DFT results

tetragonal Ga$_{4}$Cu$_{2}$Fe in I4/mmm (-2% isotropic strain within the (100) plane) was studied in r²SCAN, where its atomic volume equals 13.5 A^3/atom.
trigonal AlGa$_{2}$PSb$_{2}$ in P3m1 (-2% isotropic strain within the (10-10) plane) was studied in PET-OMat-S (machine-learned potential), where its minimum optical phonon frequency ω$_{min}$ at the Γ point (imaginary modes negative) equals 38.18 cm⁻¹.
Within BLYP, hexagonal Al$_{3}$CoIr$_{2}$Ti$_{3}$ in P-62m is found to have a ΔH$_{f}$ of -0.82 eV/atom.
rhombohedral Ga$_{2}$In$_{5}$P$_{5}$As$_{2}$ in R3m (+0.75% isotropic strain within the (0001) plane) was studied in RS-DDH, where its calculated minimum vertical band gap equals 0.680 eV.
Ga3Al4P6Bi in R3m was studied in HSE, where its calculated energy band gap equals 0.00 eV.
orthorhombic Zn$_{4}$BeSe$_{4}$Te in Imm2 was studied in GW (G0W0@HSE06), where its calculated minimum vertical band gap equals 2.763 eV.
KNaAu₂Te₂ in Amm2 was studied in r2SCAN+D3(BJ), where its harmonic mean of the directional hole effective masses equals 0.564 m_e.
Within r²SCAN, cubic Sn$_{3}$AlPd$_{2}$ in Pn-3m is found to have an atomic volume of 21.2 A^3/atom.
Within r2SCAN+SOC, orthorhombic PtCs$_{2}$S$_{2}$ in Immm is found to have a harmonic mean of the directional hole effective masses of 1.213 m_e.
Within GGA-PBEsol, V2Pd3 in I4/mmm (remark: without LO-TO splitting) is found to have a highest Γ-point phonon frequency of 284 cm⁻¹.
Within GGA-PBEsol, monoclinic In$_{5}$Cu$_{2}$Sr in C2/m is found to have a mean density of states in a window of roughly ±0.2 eV centred on E$_{F}$ of 0.307 states/eV per atom.
Within RS-DDH+SOC, orthorhombic HfSr$_{2}$Se$_{4}$ in Pbam (fixed Sr$_{2}$HfS$_{4}$ cell) is found to have a calculated energy band gap of 1.59 eV.
tetragonal FeRb$_{2}$Br$_{4}$ in I4/mmm was studied in HSE (remark: not the ground state), where its calculated energy band gap equals 3.23 eV.
cubic Pt (platinum) in Fm-3m ([001] axis strained by +3%, remaining dimensions unchanged) was studied in OFR2, where its in-plane ρλ product equals 3.616 10⁻¹⁶ Ω m², its ρλ along the c-axis equals 3.692 10⁻¹⁶ Ω m², its strain energy E$_{s}$ equals 14.17 meV atom⁻¹ and its uniaxial stress (tension positive) equals 9.591 GPa.
Within r2SCAN+rVV10, monoclinic AlMoOCl$_{4}$ in C2 (fixed MoTlOCl$_{4}$ cell) is found to have a mean density of states in a window of roughly ±0.2 eV centred on E$_{F}$ of 0.079 states/eV per atom, an electron spin polarization in an energy window around E$_{F}$ of 100 % and a largest single-site spin moment (m$_{max}$) of 1.906 μB.
Experiment gives NaHSeO4 (phase not stated) a formation enthalpy of -821.4 kJ/mol (298 K). Within r²SCAN, tetragonal NaHSeO$_{4}$ (sodium hydrogen selenate) in I-4 is found to have a ΔH$_{f}$ of -0.82 eV/atom.
tetragonal Zn$_{2}$TiSi in P4/mmm was studied in HSE, where its ΔH$_{f}$ equals -0.31 eV/atom.
trigonal SnZrSSe$_{3}$ in P3m1 (1.5 GPa) was studied in PET-MAD-S 1.6+D3(BJ) (machine-learned potential), where its atomic volume equals 24.2 A^3/atom.
Within HSE, rhombohedral Ba$_{4}$N$_{2}$HBr in R-3m (+1.5% biaxial strain parallel to (0001), zero out-of-plane strain) is found to have a calculated minimum vertical band gap of 2.076 eV.
Within HSE, monoclinic ZnSiPSb in Cc is found to have a calculated energy band gap of 1.46 eV.
Within PET-MAD-S 1.6 (machine-learned potential), cubic ordered Mg$_{0.25}$Zn$_{0.75}$S in P-43m (-4.5% isotropic strain within the (001) plane) is found to have an atomic volume of 19.5 A^3/atom.
Li3CoO4 in Cmmm was studied in r²SCAN (remark: not the ground state; doubtful: the gap is so narrow that the bands may be inverted), where its harmonic mean of the directional hole effective masses equals 2.548 m_e.
Within evGW@r2SCAN, tetragonal La$_{2}$SrS$_{2}$F$_{4}$ in I4/mmm (+1% isotropic strain within the (001) plane) is found to have a calculated minimum vertical band gap of 4.531 eV.
Measurements on NiTiSi (Pnma) find a volume of 13.19 Å³/atom (diffraction). orthorhombic NiTiSi was studied in DFT-LDA, where its atomic volume equals 12.5 A^3/atom.